First-principles data

crystal, space group, system, method, remark, result, measured
AgCuHgGeS4, I-4, -, sX-LDA, -, calculated direct band gap 1.126 eV, -
delta-TaNi₃, -, -2% uniaxial strain along [100], mBEEF, -, DOS within ~0.2 eV of EF 0.596 states/eV per atom, -
NbRuCoGa, F-43m, -, MS-PBEl, -, cell volume per atom 14 Å^3/atom, -
MoPd₂, "Immm, orthorhombic", -, r2SCAN+D3(BJ), -, cell volume per atom 15 Å^3/atom, -
Fe₃Au₅CoNi, "Pm, monoclinic", -, DFT (r2SCAN), doubtful: it includes the strain energy of another functional's geometry, ΔEf 0.1 eV atom⁻¹, -
Cu₄Co₈Sn₃Si, "R3̄m, rhombohedral", at 8 GPa, DFT (PBEsol), -, spin polarization near the Fermi level -2.70 %; largest local magnetic moment (spin contribution) 0.141 Bohr magnetons, -
SrWF₆, "C2/m, monoclinic", -, DFT (PBEsol), -, D_calc 5.539 g/cc; average nearest-neighbor distance 2.027 Å; b 6.357 Å; lattice parameter c 5.684 Å; β angle of the conventional unit cell 110.5 deg; shortest W–X distance (X any atom) 1.927 Å, -
chromium monoboride, "P6₃/mmc, hexagonal", -, PBEsol+DMFT, -, largest local d moment surviving at long times in the paramagnet 0.344 Bohr magnetons; max. d-shell μ_inst 1.933 Bohr magnetons; quasiparticle mass renormalisation 1.395, -
AuCu₅P, "P4/mmm, tetragonal", -, DFT (r2SCAN), -, ΔEf 0.0 eV atom⁻¹, -
Mg4Pd3In, P4/mmm, -2.4% uniaxial strain along [001], optB88-vdW, -, DOS within ~0.2 eV of EF 0.328 states/eV per atom, -
V₇Ge, "Pm3̄, cubic", -, hybrid DFT (HSE06), without LO-TO splitting, highest optical phonon frequency at Γ 338 1/cm, -
AsSeBr, P63mc, -, r2SCAN+D3(BJ), -, directionally averaged hole effective mass (harmonic mean) 0.756 m_0; Voigt–Reuss–Hill shear modulus 16.39 GPa; Hill-averaged Young's modulus 41.36 GPa; elastic stiffness constant C11 81.41 GPa; elastic stiffness constant C12 28.33 GPa, -
Ga₄P₃As, "R3m, rhombohedral", -, DFT (LDA), doubtful, electron effective mass 0.31 m_0, -
copper(I) ferrite, "C2/m, monoclinic", +2.4% biaxial strain in the (001) plane, LDA+U, -, magnetic moment per atom 0.0 Bohr magnetons per atom, "unstrained CuFeO2 (delafossite, rhombohedral, R-3m): saturation moment per atom 1.25 μB (powder, in a saturating field, 8 K, pulsed-field magnetization)"
TiFeCo₄, "F4̄3m, cubic", -, r2SCAN-L, doubtful: it includes the strain energy of another functional's geometry, ΔEf -0.1 eV atom⁻¹, -
Ru₂TaVO₈, "Imm2, orthorhombic", -1.2% biaxial strain in the (010) plane, hybrid DFT (HSE06), -, DOS within ~0.4 eV of EF 0.309 states/eV per atom, -
NiSc2S4, Fd-3m, -, PET-OMat-S (machine-learned potential), not the ground state, Voigt–Reuss–Hill shear modulus 17.87 GPa; Hill-averaged Young's modulus 49.18 GPa; elastic stiffness constant C11 88.32 GPa; elastic stiffness constant C12 55.26 GPa; elastic stiffness constant C44 18.82 GPa; ν_VRH 0.376, -
CsRbAgBi, "Amm2, orthorhombic", -, DFT (PBEsol), -, bulk modulus K 14 GPa, -
C20H8N2S4, P21, at 6 GPa, rev-vdW-DF2, -, calculated energy band gap 1.3 eV, -
UIrGa5, P4/mmm, -, MS0, -, cell volume per atom 17 Å^3/atom, volume 17.96 Å³/atom (diffraction)
AgHgInTe3, Cc, -, PET-OMat-S (machine-learned potential), -, cell volume per atom 36 Å^3/atom, -
CaCu5-type YCo₅, -, +2% uniaxial strain along [11-20], r2SCAN+rVV10, "doubtful: the cells may be in different spin or electronic states, so their differences needn't come from the stated change", magnetic moment per atom 1.3 Bohr magnetons per atom, unstrained YCo5 (P6/mmm): saturation moment per atom 1.388 μB
SrGaTaO₅, "C2/c, monoclinic", "+1.5% uniaxial strain along [010], other dimensions held", PET-OMat-S (machine-learned potential), -, strain-induced change in total energy 2.307 meV atom⁻¹; uniaxial stress σ (positive in tension) 3.476 GPa, -
NbPtS₄, "P2/m, monoclinic", -, HSE06+D3(BJ), -, cell volume per atom 18 Å^3/atom, -
InAl₅As₄P₂, "P3m1, trigonal", -, DFT (PBEsol), -, cell volume per atom 23 Å^3/atom, -
Ca₂AuO₂Cl, "R3̄m, rhombohedral", -, MS0, -, cell volume per atom 19 Å^3/atom, -
Mg₂HgZnS₄, "Cm, monoclinic", +3% biaxial strain in the (010) plane, hybrid DFT (HSE06), -, calculated energy band gap 2.1 eV, -
N-niobia, -, +1.5% biaxial strain in the (100) plane, hybrid DFT (HSE06), -, strain component in the direction normal to (100) -1.455 %, -
CdSnBi2, Pmmn, -, hybrid DFT (HSE06), -, calculated energy band gap 0.0 eV, -
CrAl₁₂, "Im3̄, cubic", -, hybrid DFT (HSE06), -, calculated energy band gap 0.0 eV, -
Zr₆PtSe₂, "P6̄2m, hexagonal", -, DFT (r2SCAN), -, ΔEf -0.9 eV atom⁻¹, -
Ga, R-3m, -0.75% biaxial strain in the (0001) plane, hybrid DFT (HSE06), -, calculated energy band gap 0.0 eV, "unstrained Ga (Cmce): band gap 0 eV (a metal, no gap)"